formula	space group	case	theory	remark	result	experiment
AgIn2LaBi2	P-3m1	-	MACE-MPA-0 (machine-learned potential)	-	formation energy -0.2 eV atom⁻¹	-
Sc4Al3Ge	Pmm2	-	r²SCAN	-	mass density 3.373 g/cc; average nearest-neighbor distance 2.725 Å; lattice parameter a 3.949 Å; b-axis lattice constant 3.981 Å; lattice parameter c 10.44 Å; avg. NN distance at the Al site (9 neighbors) 2.859 Å	-
β-cristobalite silicon dioxide	I-42d	ε_biax = +2.4% in the (100) plane	DFT-LDA	-	volume per atom 14 Å3/atom	unstrained SiO2 (P3221): volume = 12.58 Å³/atom (298 K, diffraction)
V2Pt2Se5Te3	P3m1	spin-unpolarized	r2SCAN+D3(BJ)	-	electronic DOS in a window of about ±0.4 eV centered on the Fermi energy 0.615 states/eV per atom	-
NiGe2F6	C2/m	-	DFT-LDA	-	net spin moment 0.2 μ_B/atom	-
CdSnO2	Pmm2	8 GPa	r2SCAN+D3(BJ)	-	lattice parameter a 3.714 Å; b-axis lattice constant 11.10 Å; lattice parameter c 4.320 Å; mass density 7.363 g/cc; average nearest-neighbor distance 2.126 Å; min. O–1NN distance 2.108 Å	-
niobium monotelluride	P63/mmc	-	GGA-PBEsol	-	electronic DOS in a window of about ±0.4 eV centered on the Fermi energy 0.720 states/eV per atom	-
In3GaSe3S	Cm	+2% biaxial strain in the (100) plane, other dimensions held	DFT-LDA	doubtful: the gap is so narrow that the bands may be inverted	hole conductivity effective mass (directional harmonic mean) 0.124 mₑ	-
Rb2NbO3F	I4mm	-	SevenNet-0 (machine-learned potential)	without LO-TO splitting	top zone-centre optical mode 782 cm^-1	-
SmYCo	Immm	+1% biaxial (100) strain at constant perpendicular cell length	GGA-PBEsol	doubtful	average nearest-neighbor distance 2.606 Å; min. Y–1NN distance 2.758 Å; maximum distance from Y to its first-shell neighbors 2.758 Å	-
tantalum digermanide	Fddd	-	r²SCAN	-	volume per atom 18 Å3/atom	TaGe2 (P6222): volume = 15.79 Å³/atom (diffraction)
C14H14F2N2OZn	P-1	-	r2SCAN+D3(BJ)	-	electron effective mass 2.95 mₑ	-
C16H24B2P2	P-1	0.5 GPa	r2SCAN+D3(BJ)	-	maximum distance from P to its first-shell neighbors 1.895 Å; volumetric strain -3.780 %	-
Sr6In2O	Fm-3m	-	r²SCAN	-	formation energy -0.9 eV atom⁻¹	-
Fe2Mn3Pt	P-3m1	-2.4% biaxial strain in the (0001) plane	GGA-PBEsol	-	electronic DOS in a window of about ±0.2 eV centered on the Fermi energy 0.847 states/eV per atom; spin polarization around the Fermi energy 69.57 %; highest spin moment of any atom 2.530 μB; mean in-plane stress σ∥ (positive = tensile) -12.37 GPa	-
Al2In4N3As3	Amm2	-	rVV10	-	volume per atom 21 Å3/atom	-